Simulation summary

| Compound | Symmetry | Theory | Bulk elastic modulus [GPa] | measured |
|---|---|---|---|---|
| Zr3W2N3 | P4/nmm | DFT (r2SCAN) | 275 | - |
| Fe7Ta3O18 | P312 | DFT (r2SCAN) | 162 | - |
| Cs<sub>3</sub>BaSrAu<sub>4</sub>Bi | #160 | r2SCAN+rVV10 | 25 | - |
| Fe<sub>4</sub>GeSi<sub>3</sub> | #146 | DFT (r2SCAN) | 177 | - |
| YMn2Cm2O4NCl2 | P-4m2 | DFT (r2SCAN) | 65 | - |
| KCN | #1 | DFT (r2SCAN) | 29 | KCN (cubic, Fm-3m): bulk modulus 14.3 GPa (single crystal, 298 K, derived from single-crystal elastic constants) |
| Mg<sub>5</sub>VO<sub>6</sub> | #164 | r2SCAN+U | 169 | - |
| HgFeVO<sub>4</sub> | #216 | r2SCAN+U | 94 | - |
| MgBePN<sub>3</sub> | #9 | DFT (r2SCAN) | 196 | - |
| BaLaV4As4 | P4/mmm | DFT (r2SCAN) | 74 | - |
| NaCa<sub>2</sub>Se | #129 | DFT (r2SCAN) | 22 | - |
| CoRh<sub>3</sub>O<sub>6</sub> | #146 | DFT (r2SCAN) | 257 | - |
| monoclinic La<sub>2</sub>NiMnO<sub>6</sub> | - | r2SCAN+U | 167 | - |
| CdMoS2 | P-6m2 | DFT (r2SCAN) | 49 | - |
| NaPb2BiTeSe3 | Pmmm | r2SCAN+rVV10 | 52 | - |
| MoAgAsS | Pmn21 | r2SCAN+rVV10 | 103 | - |
| Mn3Ni14Be8Si3 | P4/nmm | DFT (r2SCAN) | 189 | - |
| FeOsO4 | I41md | r2SCAN+U | 230 | - |
| Mn<sub>2</sub>Ti<sub>5</sub>N<sub>8</sub> | #139 | DFT (r2SCAN) | 241 | - |
| RbCuS | Cmcm | r2SCAN+rVV10 | 21 | - |
| CrO2 | Pmmn | r2SCAN+rVV10 | 85 | CrO2 (P42/mnm): bulk modulus 235 GPa (powder, high-pressure X-ray diffraction) |
| WBeB | Cmcm | DFT (r2SCAN) | 240 | - |
| Ti<sub>6</sub>Cr<sub>6</sub>SnGe<sub>5</sub> | #11 | DFT (r2SCAN) | 111 | - |
| Bi2AsS2 | C2/m | r2SCAN+D4 | 36 | - |
| Pd<sub>7</sub>Te | #225 | DFT (r2SCAN) | 168 | - |
| Fe2CoAl5 | P4/mmm | DFT (r2SCAN) | 165 | - |
| HfNbFe<sub>3</sub>Al | #160 | DFT (r2SCAN) | 157 | - |
| Mn2HgGa | P4/mmm | DFT (r2SCAN) | 84 | - |
| Zr<sub>2</sub>TiO<sub>6</sub> | #70 | DFT (r2SCAN) | 189 | - |
| Ba<sub>3</sub>Gd<sub>2</sub>O<sub>7</sub> | #139 | DFT (r2SCAN) | 95 | - |
| Sr<sub>9</sub>LaNi<sub>5</sub>O<sub>20</sub> | #79 | r2SCAN+U | 121 | - |
| Mn<sub>2</sub>(CN<sub>2</sub>)S<sub>2</sub> | #12 | r2SCAN+rVV10 | 39 | - |